Compound; Space group; System; Method; Remark; net spin moment [μB per atom]; lab value
orthorhombic lanthanum orthoferrite; No. 74; under biaxial strain of -0.8% in the (001) plane; GGA-PBEsol; -; 0.56; unstrained LaFeO3 (orthorhombic perovskite, Pnma): saturation moment per atom = 0.0088 μB (single crystal, in a saturating field, weak ferromagnetic moment of canted antiferromagnet, bulk)
Ni3In; P63/mmc; -2.4% uniaxial strain along [0001]; LDA; -; 0.08; -
cubic NaAgMnH6; No. 216; -; TASK; -; 0.33; -
trigonal Co3Ti2Si; No. 164; -; LDA; -; 0.16; -
tetragonal GdCo2Ge2; No. 139; sheared by +1.5% between the [001] and [100] axes; PBEsol+U; -; 0.00; -
Mn2NbVO8; P2/m; -; r²SCAN; -; 0.67; -
CsFe2P2; I4/mmm; on the lattice of CsFe2As2; r²SCAN; doubtful; 0.35; -
monoclinic TaNbVWTe8; No. 8; (100)-plane biaxial strain: +4.5%, cell clamped out of plane; rVV10; -; 0.15; -
orthorhombic MgY5Mn3Ni3; No. 44; -; optPBE-vdW; -; 0.77; -
tetragonal FeIr4In3; No. 123; under biaxial strain of +1.2% in the (001) plane; HSE06; -; 0.57; -
rhombohedral MgVH6; No. 166; -; GAM; -; 0.18; -
tetragonal Fe4Co3; No. 139; -; r²SCAN; -; 2.40; -
tetragonal Zr2FeIr; No. 123; ↑↑ spin arrangement; LDA; -; 0.18; -
orthorhombic iron distannide; No. 70; collinear AFM, moments changing sign from one (001) plane to the next; r²SCAN; -; 0.00; -
monoclinic Y5Rh2O12; No. 12; under 16 GPa; optPBE-vdW; -; 0.14; -
manganese aluminum boride MAB phase; No. 65; under biaxial strain of +2.4% in the (001) plane; HSE06; doubtful: the run may have ended in a false, metastable or unconverged electronic or spin state; 0.20; -
tetragonal Fe2ZnSi; No. 123; -; PBEsol+SOC; -; 0.34; -
tetragonal Fe3GeO4; No. 121; -; LDA+U; not the ground state; 1.50; -
tetragonal Ti4CoCu8Al3; No. 123; -; HISS; doubtful: the cells may be in different spin or electronic states, so their differences needn't come from the stated change; 0.39; -
tetragonal FeIr6Cu; No. 123; -3.6% axial strain in the [110] direction; r²SCAN; -; 0.57; -
rhombohedral Sc3Fe2Co6Ni; No. 166; -; r²SCAN; -; 1.08; -
tetragonal MnZn; No. 123; -; MS-PBEl; doubtful; 1.64; -
hexagonal Co2Sn; No. 194; -; r²SCAN; -; 0.79; saturation moment per atom = 0.2667 μB (polycrystal, 10 K, magnetometry)
hexagonal NdAuAl; No. 189; in the NdCuAl lattice; r²SCAN; -; 1.10; -